At the PBEsol level, tetragonal AgZn<sub>2</sub>AlS<sub>4</sub> [I-42m] shows a computed electronic band gap of 1.8 eV. At the HSE06 level, trigonal Al<sub>4</sub>P<sub>2</sub>AsSb [P3m1] shows a computed electronic band gap of 1.1 eV. At the SCAN+rVV10 level, the (11-20) surface of InAl3P2Sb2 [P3m1] (4.2 Å film) shows a computed electronic band gap of 2.0 eV. According to HSE06, orthorhombic SnSi<sub>3</sub>CGe<sub>3</sub> [Amm2] has a computed electronic band gap of 0.0 eV. At the HSE06 level, the (100) face of monoclinic AcHO<sub>2</sub> [P2<sub>1</sub>/m] (8.7 Å thick film) shows a computed electronic band gap of 4.2 eV. According to HSE06, the (11-20) face of rhombohedral Ba<sub>2</sub>Pt [R-3m] (13.5 Å thick film) has a computed electronic band gap of 0.0 eV. At the HISS level, the (101) face of tetragonal Cr<sub>2</sub>CoB<sub>2</sub> [P4/mbm] (6.5 Å thick film) shows a computed electronic band gap of 0.0 eV. At the r²SCAN level, the (100) face of tetragonal TaZn<sub>8</sub> [I4/mmm] (8.2 Å thick film) shows a computed electronic band gap of 0.0 eV. According to HSE12s, the (0001) face of hexagonal Ag<sub>3</sub>Zn<sub>3</sub>In [P6<sub>3</sub>/m] (7.0 Å thick film) has a computed electronic band gap of 0.0 eV. According to TM, the (100) surface of LaZrSi [P4/nmm] (4.3 Å film) has a computed electronic band gap of 0.0 eV. At the HSE06 level, the (010) surface of Sn5Se6 [C2/m] (18.4 Å film) shows a computed electronic band gap of 0.0 eV. At the HSE06 level, alpha-SnSe shows a computed electronic band gap of 1.1 eV. As measured, it has a band gap of 0.88 eV (polycrystal, 95% dense, UV-Vis-NIR reflectance).